DFT results

formula & space group & case & experiment & functional & remark & result \\
\hline
BiTeBr & P63mc & - & BiTeBr (CdI2 type): band gap 0.6 eV (approximate) & HLE17 & - & computed energy gap 1.67 eV \\
ZrTiCoPd & P4mm, #99 & - & - & r2SCAN & - & DOS within ~0.4 eV of E$_F$ 0.832 states/eV per atom \\
Nb$_2$SO$_3$ & Pm, #6 & - & - & r²SCAN+D3(BJ) & - & DOS within ~0.4 eV of E$_F$ 0.367 states/eV per atom; largest normal-mode wavenumber at the simulation cell's Brillouin-zone center 691.9 cm^-1 \\
Rb$_2$BaThS$_4$ & P2/m, #10 & - & - & PET-OMat-S+D3(BJ) (machine-learned potential) & - & ΔE$_f$ -1.89 eV atom⁻¹ \\
Ga$_4$Al$_3$P$_7$ & R3m, #160 & - & - & PBEsol & - & ε$_s$ 11.7 \\
YNi$_3$Zn$_2$ & Cmmm, #65 & - & - & PET-OMat-S (machine-learned potential) & - & mean atomic volume 14.7 Å³ per atom \\
ordered Al$_{0.25}$In$_{0.75}$P & P-43m, #215 & uniaxial strain ∥ [111]: -2% & - & PET-MAD-S 1.6 (machine-learned potential) & - & mean atomic volume 24.0 Å³ per atom \\
Al$_2$SnSi$_3$O$_{11}$ & P1, #1 & - & - & SevenNet-0+D3(BJ) (machine-learned potential) & doubtful: the cell and its end members may not have kept one structure & energy relative to the composition-weighted average of Al$_2$Si$_4$O$_{11}$ and Al$_2$Sn$_4$O$_{11}$ in their P-1 forms 62.08 meV atom⁻¹ \\
CoPdAu$_2$In & P3m1, #156 & - & - & PET-OMat-S (machine-learned potential) & not the ground state & G$_{Hill}$ 19.58 GPa; VRH Young's modulus 55.35 GPa; elastic constant C$_{11}$ 135.3 GPa; elastic constant C$_{12}$ 102.4 GPa; elastic constant C$_{13}$ 75.65 GPa; elastic constant C$_{33}$ 178.6 GPa \\
CsSrInBr$_6$ & P312, #149 & - & - & PBEsol & - & ΔE$_f$ -1.63 eV atom⁻¹ \\
Au$_7$Pt & Fm-3m, #225 & - & - & MS2 & - & ΔE$_f$ 0.01 eV atom⁻¹ \\
Ba$_2$Au$_2$Sn & Immm, #71 & (100) plane strained biaxially by -3% & - & r²SCAN+SOC & - & mean atomic volume 29.4 Å³ per atom \\
Au$_2$ZnSiO$_4$ & I-4, #82 & - & - & AM05 & - & DOS within ~0.2 eV of E$_F$ 0.463 states/eV per atom \\
AlB2-type NbB2 & P6/mmm & +2.4% shear strain between [11-20] and [0001] & - & MACE-MPA-0 (machine-learned potential) & - & strain energy 4.299 meV atom⁻¹; σ$_{shear}$ 6.012 GPa \\
R-phase bismuth ferrite & - & - & a = 5.58, c = 13.857 Å (powder X-ray diffraction), density 8.37 g/cm³ & r2SCAN & - & a-axis length 5.578 Å; cell parameter along the c axis 13.87 Å; mass per unit volume 8.342 g/cm^3; average nearest-neighbor distance 2.011 Å \\
blue gold (AuIn$_2$) & - & uniaxially strained by +1.5% along [110], zero transverse strain & - & r2SCAN & - & frequency of the lowest Γ-point optical mode (negative values denote imaginary frequencies) 109.3 cm^-1 \\
Al$_2$Co$_3$RhNi$_2$ & Fmmm, #69 & - & - & PBEsol & - & mean atomic volume 11.5 Å³ per atom \\
Ba2SrSc4O9 & R-3m & - & - & TM & doubtful & average electron effective mass 1.79 mₑ \\
ordered Mo$_2$Si$_{0.75}$Ge$_{0.25}$ & P422, #89 & - & - & PBEsol & - & isotropic aggregate V$_P$ 6.720 km/s; aggregate shear-wave velocity V$_S$ 3.521 km/s; θ$_D$ from the mean sound velocity 481.6 K \\
half-Heusler TiRhSb & - & - & - & DD-RSH-CAM & - & computed energy gap 1.22 eV \\
tin disulfide (SnS$_2$) & I4/mcm, #140 & - & SnS2 (hexagonal, P-3m1): formation enthalpy -153.6 kJ/mol, or -0.5307 eV/atom (298.15 K) & SCAN+rVV10 & - & ΔE$_f$ -0.25 eV atom⁻¹ \\
β-silicon nitride & P6$_3$/m, #176 & - & Si3N4 (amorphous): band gap 5.0 eV (stoichiometric) & PBEsol & - & computed energy gap 4.19 eV \\
chalcopyrite magnesium silicon arsenide & - & - & - & PET-OMAD-S (machine-learned potential) & - & G$_{Hill}$ 24.04 GPa; VRH Young's modulus 63.60 GPa; elastic constant C$_{11}$ 89.82 GPa; elastic constant C$_{12}$ 44.78 GPa; elastic constant C$_{13}$ 52.32 GPa; elastic constant C$_{33}$ 65.40 GPa \\
Pb2MgSnTe4 & R3m & +1% biaxial strain in the (11-20) plane & - & CHGNet 0.3.0 (machine-learned potential) & - & strain energy -0.796 meV atom⁻¹; mean in-plane stress σ$_∥$ (positive = tensile) -0.040 GPa \\